DFT-LDA predicts that YGa3Al4N8 (Cm) has a calculated band gap of 2.34 eV. WC predicts that B2 AuMg has a calculated band gap of 0.00 eV. HSE06@PBE gives ordered Al0.25Ga0.75Te0.375Se0.375S0.25 (Pm, monoclinic) (pressurized to 3 GPa) a calculated band gap of 1.22 eV. LAK gives ordered MoSe0.5Te1.5 (P3m1, trigonal) a calculated band gap of 0.78 eV. SCAN gives ordered In0.5GaAl0.5O3 (R3, rhombohedral) a calculated band gap of 3.29 eV. GGA-PBEsol gives ordered CsGeCl1.5Br1.5 (Cm, monoclinic) (pressurized to 0.5 GPa) a calculated band gap of 0.59 eV. r²SCAN gives the Mo-Co compound Mo2Co (Fm-3m, cubic) (pressurized to 4 GPa) a calculated band gap of 0.00 eV. GGA-PBEsol predicts that Ag2MnSn (Fm-3m) (on the lattice of Ni2MnSn) has a calculated band gap of 0.00 eV. PBE0 gives rhombohedral bismuth iron oxide a calculated band gap of 4.01 eV. r²SCAN predicts that AlB2N3 (C2/m, monoclinic) has a calculated band gap of 3.41 eV. GW (G₀W₀@PBE) predicts that Sc3AlO6 (R3) has a calculated band gap of 6.62 eV. DFT-LDA predicts that ZnGeO2 (Pnma, orthorhombic) has a calculated band gap of 0.96 eV. As measured, InP (zincblende, F-43m) has a band gap of 1.34 eV (300 K). RPBE gives rock-salt InP (Fm-3m) a calculated band gap of 0.00 eV. DFT-LDA gives HfTiN2 (P4/mmm) (+1.2% shear strain between [100] and [001]) a calculated band gap of 0.00 eV. Measurements on GaSb (P63mc) find a band gap of 0.84 eV (nanostructure, monochromated valence EELS onset). DFT-LDA predicts that wurtzite gallium(III) antimonide (remark: doubtful: so small a gap may close between the k-points) has a calculated band gap of 0.07 eV. r²SCAN predicts that a nanosheet of FeMnP2O6 has a calculated band gap of 0.00 eV. When MgAl2S4 (Pnma) is measured, the band gap is 4.14 eV (single crystal, 300 K, optical energy gap). revPBE gives MgAl2S4 (magnesium thioaluminate) (Fd-3m, cubic) a calculated band gap of 2.63 eV. PW91 gives CuSnO2 (P4mm) (-3% uniaxial strain along [100]) a calculated band gap of 0.00 eV. DFT-LDA predicts that hafnium tungsten oxide (HfWO5) (I4mm, tetragonal) has a calculated band gap of 1.42 eV. revTPSS gives WGeSi2O8 (P3m1) a calculated band gap of 0.00 eV. Experimentally, YTaO4 (phase not stated) has an optical gap of 5.0 eV (luminescence excitation spectrum). r²SCAN gives YTaO4 (yttrium orthotantalate) (P-4m2, tetragonal) a calculated band gap of 2.84 eV. As measured, unstrained SnPbO3 (Fd-3m) has a band gap of 2.8 eV (powder, UV-vis diffuse reflectance). GW (G₀W₀@PBEsol) predicts that SnPbO3 (Amm2) (on the lattice of SnGeO3) has a calculated band gap of 3.27 eV. HSE predicts that ordered Sc0.4In0.4Ga0.2N (R3m, rhombohedral) has a calculated band gap of 2.15 eV. mBJ gives YLuAl2O6 (I-42m) a calculated band gap of 5.36 eV. GGA-PBE gives double perovskite NbScBa2O6 (Fm-3m, cubic) a calculated band gap of 2.68 eV. HSE06@PBE gives cubic K2SnBr6 (Fm-3m) a calculated band gap of 2.22 eV. HSE06@PBE predicts that ordered Ge0.25Si0.75O2 (C2, monoclinic) has a calculated band gap of 6.58 eV. mBJ gives ZnCd2S2Se (P3m1, trigonal) a calculated band gap of 2.09 eV. PBE0@PBE predicts that PbRbI2Br (P4/mmm, tetragonal) (pressurized to 3 GPa) has a calculated band gap of 2.18 eV. HSEsol predicts that a nanosheet of SnGe5Te3Se3 has a calculated band gap of 1.00 eV. r²SCAN predicts that B2NAs (C2/m) (-3% biaxial strain in the (001) plane, other dimensions held) has a calculated band gap of 0.00 eV. When unstrained MgTiO3 (R-3) is measured, the band gap is 3.7 eV (298 K). DFT-LDA predicts that MgTiO3 (magnesium titanium trioxide) (R3c, rhombohedral) (cell parameters taken from MgSiO3) has a calculated band gap of 3.63 eV.